Simulation summary

HISS predicts that Zr₄Si₂CN (space group #164) has a volume of 15.5 Å³/atom. AM05 predicts that scandium niobium sulfide (ScNbS₄) (space group #13) (remark: doubtful: the gap is so narrow that the bands may be inverted) has an electron effective mass of 0.25 m_e. r2SCAN meta-GGA gives ordered Sr₀.₅Ca₀.₅ (space group #166) (on the lattice of BaCa) a resistivity times mean free path, ρλ (in the basal plane) of 13.24 10⁻¹⁶ Ω m² and a resistivity times mean free path, ρλ (along c) of 15.91 10⁻¹⁶ Ω m². DFT-LDA predicts that GeBi2Se4 (space group R-3m) (at 1 GPa) has a volume of 25.0 Å³/atom. DFT-LDA predicts that Ni₅GeAs (space group #123) has a density of states within about 0.2 eV of the Fermi level of 0.608 states/eV per atom. PBEsol+SOC gives NbMoSeTe3 (space group P3m1) (+3% biaxial strain in the (0001) plane) a theoretical band gap of 0.00 eV. EAM (force field) predicts that WCu (space group P-1) (remark: doubtful) has a volume of 14.7 Å³/atom. MS-B86bl predicts that hafnium copper carbide (Hf₂CuC) (space group #194) has a formation energy of -0.46 eV/atom. DFT (PBEsol) predicts that NbNi (space group Cmcm) has a density of states within about 0.2 eV of the Fermi level of 1.093 states/eV per atom, a mean Fermi velocity of 2.739 10⁵ m/s, a shear modulus (Hill average) of 36.31 GPa, a Young's modulus (Hill average) of 102.9 GPa, a Drude plasma energy (mean over directions) of 4.502 eV and a resistivity times mean free path, ρλ (mean over directions) of 7.764 10⁻¹⁶ Ω m². When NbNi (amorphous) is measured, the Young's modulus is 129.4 GPa. LDA (VWN) gives RbBrF₂ (space group #166) a hole mass (harmonic mean over directions) of 2.686 m_e. r2SCAN+SOC gives VWCN (space group #156) (+1.6% uniaxial strain along [11-20]) a volume of 9.7 Å³/atom. DFT (PBEsol) gives ordered Ba₀.₅Ca₀.₅S (space group #166) (-0.8% biaxial strain in the (0001) plane) (remark: without LO-TO splitting) a highest zone-center phonon of 249 cm-1. HSE06 hybrid DFT gives strontium zirconium nitride (SrZrN₂) (space group #166) (+2.4% biaxial strain in the (0001) plane) a lattice constant a of 3.444 Å, a lattice constant c of 17.55 Å, a density of 5.717 g/cm³, a mean distance to the nearest neighbour of 2.391 Å, a shortest distance from Sr to its first shell of neighbours of 2.659 Å and a longest distance from Sr to its first shell of neighbours of 2.659 Å. When unstrained SrZrN2 (R-3m) is measured, a = 3.373, c = 17.676 Å (powder X-ray diffraction). MACE-MPA-0 (machine-learned potential) gives the Rh-Pt-Cu-Al compound Rh₂PtCuAl₄ (space group #21) a lowest optical phonon at the zone centre (negative if imaginary) of 71.23 cm⁻¹. r2SCAN meta-GGA gives ordered In₀.₂₅Ga₀.₂₅Al₀.₅N (space group #82) (-1.5% biaxial strain in the (001) plane) a lowest optical phonon at the zone centre (negative if imaginary) of 179.2 cm⁻¹. HSE06 hybrid DFT gives HfPdZn4 (space group P4/mmm) a density of states within about 0.2 eV of the Fermi level of 0.393 states/eV per atom. HSE12 predicts that the V-Ru-Zn compound V₂Ru₃Zn (space group #123) (-2.4% uniaxial strain along [001], other dimensions held) (remark: doubtful: the k-mesh, or the interpolation on it, may be too coarse) has a density of states within about 0.2 eV of the Fermi level of 0.276 states/eV per atom. HSE06 hybrid DFT gives Ta₂Nb₂CN (space group #156) (+2% biaxial strain in the (11-20) plane) a density of states within about 0.2 eV of the Fermi level of 0.323 states/eV per atom, an energy relative to the unstrained cell of 17.16 meV/atom and a mean in-plane stress, positive in tension of 10.02 GPa. HSE06 hybrid DFT gives AlGeS₂ (space group #166) (remark: doubtful: it includes the strain energy of another functional's geometry) a formation energy of -0.58 eV/atom. DFT (PBEsol) predicts that Al₂B₂P₃As (space group #156) (+3% shear strain between [0001] and [11-20]) has a density of states within about 0.2 eV of the Fermi level of 0.086 states/eV per atom, an energy relative to the unstrained cell of 1.767 meV/atom and a shear stress of 1.161 GPa. DFT (PBEsol) predicts that GeSi₂ (space group #141) (+2.4% biaxial strain in the (001) plane) has an energy relative to the unstrained cell of 11.19 meV/atom and a mean in-plane stress, positive in tension of 3.471 GPa. DFT (PBEsol) gives calcium vanadium oxide (CaV₂O₆) (space group #12) (+1% uniaxial strain along [001]) a lowest optical phonon at the zone centre (negative if imaginary) of 81.94 cm⁻¹, a mean electronic relative permittivity of 3.828 and a long-wavelength refractive index (mean over directions) of 1.957. MACE-MPA-0 (machine-learned potential) predicts that the Ti-Mo-Mn compound TiMo₂Mn (space group #216) has a longitudinal speed of sound in a polycrystal of 6.226 km/s, a transverse speed of sound in a polycrystal of 3.169 km/s and an elastic Debye temperature of 431.7 K. HSE06 hybrid DFT predicts that lead cadmium tin selenide (PbCdSn₂Se₄) (space group #10) (+0.75% uniaxial strain along [100]) has a theoretical band gap of 0.00 eV.